Simulation summary

According to DFT (LDA), hexagonal MoN (P6_3/mmc, No. 194) (-0.8% [0001] uniaxial strain) has a near-Fermi-level density of states (DOS, window half-width ≈ 0.2 eV) of 0.380 states/eV per atom.
According to LAK, monoclinic Ag3Cu3Sn2 (Pm, No. 6) (remark: doubtful: it includes the strain energy of another functional's geometry) has a formation energy of 0.18 eV per atom.
At the DFT (LDA) level, monoclinic ordered AlAs0.875Sb0.125 (Pm, No. 6) (+2.4% [010] uniaxial strain) shows a CBM effective mass of 0.15 m₀.
At the DFT (r2SCAN) level, hexagonal Zr3Al3C5 (P6_3/mmc, No. 194) (biaxially strained by -4.5% in the (10-10) plane) shows a near-Fermi-level density of states (DOS, window half-width ≈ 0.4 eV) of 0.087 states/eV per atom, a strain energy per atom of 77.44 meV atom⁻¹ and a half-trace of the in-plane stress tensor (compression negative) of -24.17 GPa.
According to DFT-PBEsol, CsCl-type AlPd (ε = +1.6% along [110], all other strain components zero) has an average nearest-neighbor distance of 2.635 Å, a shortest Pd–X distance (X in the first shell) of 2.635 Å and a longest Pd–neighbour distance in the first coordination sphere of 2.663 Å.
At the DFT-PBEsol level, β′-CuZn shows a volume per atom of 12.4 Å³ per atom. In experiments on it, the volume is 12.77 Å³/atom (diffraction).
At the SevenNet-l3i5 (machine-learned potential) level, tetragonal YTaO4 (P-4m2, No. 115) (external pressure of 3 GPa) shows a volume per atom of 11.4 Å³ per atom. In the lab, YTaO4 (P2/c) at ambient pressure shows a volume of 12.22 Å³/atom (diffraction).
At the DFT-PBEsol level, rhombohedral SnAl2GeO6 (R3, No. 146) (biaxially strained by -1.2% in the (0001) plane) shows a volume per atom of 10.1 Å³ per atom.